Task: estimate the DFT-LDA result for rhombohedral Mg4ZnSe2Te3 (#160).
Answer: effective mass of electrons 0.15 mₑ

Q: What does GGA-PBEsol give for monoclinic Ge2C3 (#12)?
A: The volume is 10.7 Å3/atom.

Task: estimate the GGA-PBEsol result for cubic BaCa3Te4 (#221).
Answer: volume 34.4 Å3/atom

Task: estimate the HSE result for tetragonal Ba2NaAuO4 (#123).
Answer: volume 16.7 Å3/atom

Task: estimate the r²SCAN result for cubic YbWF6 (#225) (remark: doubtful: the average over energy may be far from the value at the Fermi level itself, and can even change the other way).
Answer: density of states N(E) averaged over approximately E_F ± 0.2 eV 1.868 states/eV per atom

Q: What does GGA-PBEsol give for cubic MnRh (#221)?
A: The magnetization M is 2.02 μB/atom.

Q: What does MACE-MPA-0 (machine-learned potential) give for LaFeNiSi2 (I-4m2)?
A: The frequency of the lowest Γ-point optical mode (negative values denote imaginary frequencies) is 127.0 cm^-1.

Task: estimate the GGA-PBEsol result for orthorhombic MgScTiCSn (#47).
Answer: density of states N(E) averaged over approximately E_F ± 0.4 eV 0.565 states/eV per atom, ω_max(Γ) of the simulation cell 611.9 cm^-1 and enthalpy of mixing ΔH_mix from the P4/mmm end members MgSc2CSn and MgTi2CSn 18.08 meV per atom

Q: What does RPA@r2SCAN give for trigonal Hf3C2N (#164)?
A: The E_form is -1.37 eV/atom.

Q: What does PBEsol+SOC give for hexagonal Au3Pd (#194) (same cell size and shape as Au3Cu)?
A: The density of states N(E) averaged over approximately E_F ± 0.2 eV is 0.330 states/eV per atom.

Q: What does rVV10 give for 2H-tantalum(IV) selenide (#194) (-0.8% uniaxial strain parallel to [1-100])?
A: The volume is 23.0 Å3/atom.
In experiments on unstrained TaSe2 (P63/mmc), the volume is 21.58 Å³/atom (diffraction).

Q: What does GGA-PBEsol give for trigonal In2Al4P5As (#156)?
A: The transverse wave speed c_T in a polycrystalline solid is 3.341 km s⁻¹ and the Θ_D (elastic) is 392.9 K.